orthorhombic Co2SnU2 in Pbam was studied in r²SCAN, where its calculated VBM–CBM gap equals 0.00 eV.

Within r²SCAN, Cs2Au4Be in F-43m is found to have a calculated VBM–CBM gap of 0.00 eV.

Within HSEsol, tetragonal Al2BaSe4 in P4/nbm is found to have a calculated VBM–CBM gap of 3.81 eV.

trigonal Li9N8Ta3 in P-3m1 was studied in HSE06, where its calculated VBM–CBM gap equals 1.89 eV.

Cs2LiScBr6 in R-3m was studied in HSE06, where its calculated VBM–CBM gap equals 4.45 eV.

Ag5Pb2O6 in P-1 was studied in r²SCAN, where its calculated VBM–CBM gap equals 0.00 eV. In experiments on Ag5Pb2O6 (P-31m), the band gap is 0 eV (a metal, no gap).

Within r2SCAN+U, FrFe2F7 in P4/mmm is found to have a calculated VBM–CBM gap of 3.93 eV.

Within G0W0 with spin-orbit coupling, rhombohedral HfNNaO in R-3m is found to have a calculated VBM–CBM gap of 5.11 eV.